At the r²SCAN level, monoclinic TiMnAu4 (C2/m) shows a density of 14.60 g/cm³, a mean distance to the nearest neighbour of 2.785 Å, a lattice constant a of 9.273 Å, a lattice constant b of 3.394 Å, a lattice constant c of 6.923 Å and a β of the conventional cell of 111.6 °.

At the r²SCAN level, hexagonal ReO3 (P6322) shows a density of 8.608 g/cm³, a mean distance to the nearest neighbour of 1.888 Å, a lattice constant a of 4.842 Å, a lattice constant c of 4.451 Å and a shortest distance from Re to another atom of 1.888 Å. In the lab, it shows a = 4.848, c = 4.48 Å. In the lab, ReO3 (cubic, Pm-3m) shows a density of 7.424 g/cm³ (293 K, X-ray density).

At the r²SCAN level, AlVGe (P4/nmm) shows a density of 5.427 g/cm³, a mean distance to the nearest neighbour of 2.551 Å, a lattice constant a of 3.854 Å, a lattice constant c of 6.202 Å and a mean distance from the Al site to its 9 nearest neighbours of 2.701 Å.

At the r²SCAN+rVV10 level, CdI2-type MnO2 shows a density of 4.637 g/cm³, a mean distance to the nearest neighbour of 1.898 Å, a lattice constant a of 2.847 Å, a lattice constant c of 4.436 Å and a mean distance from the O site to its 3 nearest neighbours of 1.898 Å. Experiment gives MnO2 (pyrolusite, P42/mnm) a density of 5 g/cm³ (specific gravity).

At the r²SCAN level, orthorhombic Ga3AlNAs3 (Pmm2) shows a density of 5.164 g/cm³, a mean distance to the nearest neighbour of 2.212 Å, a lattice constant a of 3.761 Å, a lattice constant b of 7.681 Å, a lattice constant c of 5.288 Å and a mean distance from the N site to its 4 nearest neighbours of 2.047 Å.

According to r²SCAN+D3(BJ), tetragonal ScBiO2I2 (P4mm) has a density of 6.570 g/cm³, a mean distance to the nearest neighbour of 2.554 Å, a lattice constant a of 3.838 Å, a lattice constant c of 9.262 Å and a mean distance from the Sc site to its 4 nearest neighbours of 2.136 Å.

At the r²SCAN level, rhombohedral CaPbSe2 (R-3m) shows a density of 5.994 g/cm³, a mean distance to the nearest neighbour of 3.013 Å, a lattice constant a of 4.282 Å, a lattice constant c of 21.21 Å and a mean distance from the Ca site to its 6 nearest neighbours of 2.985 Å.

At the r²SCAN level, monoclinic C5Si3 (Pm) shows a density of 3.252 g/cm³, a mean distance to the nearest neighbour of 1.734 Å, a lattice constant a of 4.855 Å, a lattice constant b of 2.952 Å, a lattice constant c of 5.140 Å and a β of the conventional cell of 90.09 °.

At the r²SCAN+D3(BJ) level, Ti3SSe3Te2 (P3m1) shows a density of 5.300 g/cm³, a mean distance to the nearest neighbour of 2.561 Å, a lattice constant a of 3.579 Å, a lattice constant c of 18.86 Å and a mean distance from the Ti site to its 6 nearest neighbours of 2.598 Å.

According to r²SCAN+D3(BJ), monoclinic TaNbCSe2 (C2/m) has a density of 8.518 g/cm³, a mean distance to the nearest neighbour of 2.384 Å, a lattice constant a of 18.22 Å, a lattice constant b of 3.319 Å, a lattice constant c of 5.754 Å and a β of the conventional cell of 95.95 °.

At the HSE06 level, scheelite SrWO4 (I41/a) shows a density of 6.260 g/cm³, a mean distance to the nearest neighbour of 1.914 Å, a lattice constant a of 5.447 Å, a lattice constant c of 11.99 Å and a mean distance from Sr to its 8 nearest neighbours of 2.614 Å. Measurements on it find a density of 6.354 g/cm³ (scheelite) and a = 5.417, c = 11.951 Å (scheelite).

According to r²SCAN, BaSnTe (P-6m2) has a density of 5.796 g/cm³, a mean distance to the nearest neighbour of 3.310 Å, a lattice constant a of 5.305 Å, a lattice constant c of 4.509 Å and a mean distance from the Sn site to its 3 nearest neighbours of 3.063 Å.